Calculated properties

crystal; symmetry; case; method; remark; result; measured
Ca3W2N6; I4/mmm; -; HSE06 hybrid DFT; doubtful: it includes the strain energy of another functional's geometry; E_form -0.9 eV/atom; -
Pb3SeTe2; #139; -; revTPSS; -; 50th-percentile optical transition energy 2.209 eV; -
ordered Cd0.6Zn0.4S0.2Te0.8; #8; under an applied pressure of 3 GPa; HSE06 hybrid DFT; -; computed band gap 1.8 eV; -
NiPt2Co3Fe2; #25; -; EAM (force field); -; volume per atom 12 Å³ per atom; -
Sn2MoSSe5; #156; -; DFT-LDA; doubtful: it includes the strain energy of another functional's geometry; E_form -0.3 eV/atom; -
eta-Sn4Au; #68; under +1.5% shear between [010] and [001]; MACE-MPA-0 (machine-learned potential); -; "total energy per atom referenced to zero strain -0.088 meV per atom; shear component of the stress tensor -0.065 GPa"; -
hexagonal diamond (carbon); -; -; DFT (PBEsol); -; computed minimum vertical band gap 4.926 eV; C (diamond, Fd-3m): smallest direct gap 7.3 eV
SnAuSc; #62; -; PET-MAD-S 1.6 (machine-learned potential); -; compression modulus 92 GPa; -
A15 Nb3Sn; Pm-3n; -2% biaxial strain in the (110) plane; r2SCAN meta-GGA; doubtful: the cells may differ in a second way, such as a distortion that only some of them made, so their differences needn't come from the stated change; DOS within ~0.2 eV of E_F 1.150 states/eV per atom; -
ordered Sr0.5Ca0.5Pt3In2; #191; -; r2SCAN meta-GGA; -; volume per atom 21 Å³ per atom; -
IrRu4Ni3; P2/m; -; DFT-LDA; -; E_form 0.1 eV/atom; -
Cu2Ca3O4Cl2; #139; -; LAK; -; DOS within ~0.4 eV of E_F 0.142 states/eV per atom; -
NiHf2Si2; #12; +2.4% equibiaxial strain in (001), other strain components zero; r2SCAN meta-GGA; -; "⟨d_NN⟩ 2.487 Å; min. Ni–1NN distance 2.299 Å; d_max from Ni to its first coordination shell 2.409 Å"; -
Cu3Cr; #59; -; PET-OMat-S (machine-learned potential); not the ground state; "Voigt–Reuss–Hill shear modulus 50.84 GPa; Young's modulus (Voigt–Reuss–Hill average) 132.9 GPa; isotropic Poisson ratio (VRH) 0.307; isotropic aggregate V_P 4.771 km s⁻¹; transverse acoustic velocity v_T in polycrystalline form 2.518 km s⁻¹; Debye temperature derived from elastic moduli 360.5 K"; -
thiourea (CH4N2S) phase VI; -; under an applied pressure of 4 GPa; rVV10; -; computed band gap 2.8 eV; -
SnAlMn; #129; -; DFT (PBEsol); -; "DOS within ~0.2 eV of E_F 0.638 states/eV per atom; Voigt–Reuss–Hill shear modulus 57.03 GPa; Young's modulus (Voigt–Reuss–Hill average) 142.1 GPa; C11 158.8 GPa; C12 81.44 GPa; C13 44.25 GPa"; -
WSn3S4Se4; R3m; -; SevenNet-l3i5 (machine-learned potential); -; "C44 14.87 GPa; isotropic Poisson ratio (VRH) 0.291; isotropic aggregate V_P 3.084 km s⁻¹; transverse acoustic velocity v_T in polycrystalline form 1.675 km s⁻¹; Debye temperature derived from elastic moduli 188.0 K"; -
LiCaBi; P63/mmc; -; r2SCAN meta-GGA; -; volume per atom 26 Å³ per atom; -
Sn4CGe3; #156; -; HISS; -; computed band gap 0.0 eV; -
uranium borocarbide; #63; (001) biaxial strain, ε = +2.4%; TM; -; "DOS within ~0.2 eV of E_F 1.169 states/eV per atom; total energy per atom referenced to zero strain 19.52 meV per atom; mean in-plane stress σ_∥ (positive = tensile) 10.93 GPa"; -
nitronium nitrate (N2O5); P63/mmc; -; HSE06+D3; -; electron effective mass 6.51 m₀; -
ordered Hg0.8Mg0.2Se0.4Te0.6; #160; -; GAM; -; volume per atom 36 Å³ per atom; -
Ni7PtCuFe3; #47; -; DFT (PBEsol); -; "DOS within ~0.4 eV of E_F 0.901 states/eV per atom; spin polarisation near the Fermi level -60.47 %; Voigt–Reuss–Hill shear modulus 100.8 GPa; Young's modulus (Voigt–Reuss–Hill average) 262.6 GPa; maximum atom-resolved spin moment 2.941 Bohr magnetons; isotropic Poisson ratio (VRH) 0.303"; -
Mn8N; #225; -; MACE-MPA-0 (machine-learned potential); -; "isotropic aggregate V_P 5.567 km s⁻¹; transverse acoustic velocity v_T in polycrystalline form 2.837 km s⁻¹; Debye temperature derived from elastic moduli 428.6 K"; -
molybdenum diselenide; #187; -; HSE06+D3; -; computed band gap 1.9 eV; MoSe2 (P-6m2): optical gap 1.63 eV (film, 1 layer, 8 K, photoluminescence)
IrGe; #62; under +5.4% shear between [100] and [001]; r2SCAN meta-GGA; -; "⟨d_NN⟩ 2.464 Å; min. Ge–1NN distance 2.443 Å; d_max from Ge to its first coordination shell 2.649 Å"; -
Pd2AlPb3; Fmm2; on the lattice of Pd2InPb3; DFT (PBEsol); -; Debye temperature derived from elastic moduli 171.7 K; -
Ga3NbMn4; #139; -; DFT (PBEsol); -; volume per atom 13 Å³ per atom; -
BaCu2O2; I41/amd; -1.5% biaxial strain in the (110) plane; HSE06 hybrid DFT; -; "a-axis lattice constant 5.776 Å; cell parameter along the c axis 9.912 Å; D_calc 5.958 g/cm³; ⟨d_NN⟩ 1.985 Å; min. O–1NN distance 1.835 Å; d_max from O to its first coordination shell 1.835 Å"; unstrained BaCu2O2 (I41/amd): a = 5.722, c = 10.064 Å (diffraction)
TlMoOF2; #123; -; r2SCAN meta-GGA; -; "DOS within ~0.2 eV of E_F 0.509 states/eV per atom; spin polarisation near the Fermi level -49.67 %"; -
TiSn2NbSe3S5; Pm; -; r2SCAN+D3(BJ); -; ⟨d_NN⟩ (Nb site, 6-fold coordination) 2.528 Å; -
Rh2NpGe2; #139; (110) biaxial strain, ε = +1%; DFT (PBEsol); -; volume per atom 17 Å³ per atom; -